First-principles data

formula & symmetry & system & lab value & method & remark & result \\
\hline
bronze-phase TiO₂ (001) & - & d_slab = 12.5 Å & TiO2 (P42/mnm): ionisation energy 7.36 eV (single crystal, (001) face, photoelectron spectroscopy) & DFT (PBEsol) & - & ionization energy 6.96 eV \\
Zn₂Hg₂S₃Se & #25 & - & - & r2SCAN meta-GGA & - & Debye temperature from elastic constants 218.3 K \\
SrBiS₂F & - & As-on-S substitution (4-fold site) in a sheet, As doping level: 25% & - & rev-vdW-DF2 & - & computed ε(lowest unoccupied) − ε(highest occupied) 0.000 eV \\
Sb₂Te₃ & - & Br-on-Te substitution (3-fold site) in a sheet, 1-in-21 replacement & - & PBE+D4 & doubtful & electron work function 4.12 eV \\
YSc₃In₂P₆ (yttrium scandium indium phosphide) & #12 & - & - & DFT-LDA & doubtful: it includes the strain energy of another functional's geometry & formation energy -0.96 eV per atom \\
HfTa₄NbC₆ (hafnium tantalum niobium carbide) & #10 & O-on-C substitution (site 1 of 4), 1-in-12 replacement & - & DFT (PBEsol) & - & substitution energy -2.31 eV \\
BN & - & sheet & - & DFT-LDA & - & ionization energy 6.09 eV \\
intermetallic TiCo (110) & #221 & d_slab = 10.4 Å & - & DFT (PBEsol) & - & mean density of states in a window of roughly ±0.2 eV centred on EF 0.888 states/eV per atom; maximum local spin moment 0.105 Bohr magnetons \\
intermetallic Ba₅Al₉ & #166 & - & - & PBE+D3 & doubtful: it includes the strain energy of another functional's geometry & formation energy -0.26 eV per atom \\
Ta₂NbCN₂ & #38 & - & - & PET-OMAD-S (machine-learned potential) & - & Hill shear modulus 162.1 GPa; E_VRH 409.3 GPa; maximum phonon frequency at Γ (simulation cell) 761.9 cm^-1; energy relative to the composition-weighted average of Ta₃CN₂ and Nb₃CN₂ in their Amm2 forms -15.89 meV/atom \\
GaAl5 & C2/m & (100) surface, 12.1 Å film & - & BLYP & - & electron work function 3.77 eV \\
CuNbO₃ (copper niobium oxide) & #167 & Ti-on-Nb substitution, 1-in-8 replacement & - & DFT (PBEsol) & - & substitution energy -0.32 eV \\